DFT results

DFT-r2SCAN run on CaTc2Si2 (I4/mmm) finished: cell volume per atom = 17.4 Å³/atom
r²SCAN+rVV10 run on Ac2CdSe4 (Fd-3m) finished: cell volume per atom = 34.5 Å³/atom
DFT-r2SCAN run on tetragonal praseodymium tungsten carbide PrW4C4 (I4/m) finished: cell volume per atom = 13.0 Å³/atom
r²SCAN+D4 run on tetragonal ordered LiI0.4Br0.6 (I4/mmm) finished: cell volume per atom = 23.2 Å³/atom
DFT-PBE run on Ag2YBiS4 (R-3m) finished: cell volume per atom = 22.1 Å³/atom
DFT-r2SCAN run on rhombohedral NaVO3 (sodium metavanadate) (R3c) finished: cell volume per atom = 10.7 Å³/atom [measured: NaVO3 (Cc): volume = 13.74 Å³/atom (diffraction)]
DFT-r2SCAN run on AgO (P6222) finished: cell volume per atom = 13.0 Å³/atom [measured: AgO (C2/c): volume = 13.33 Å³/atom (diffraction)]
r²SCAN+rVV10 run on monoclinic NbS2Br2 (C2/m) finished: cell volume per atom = 24.3 Å³/atom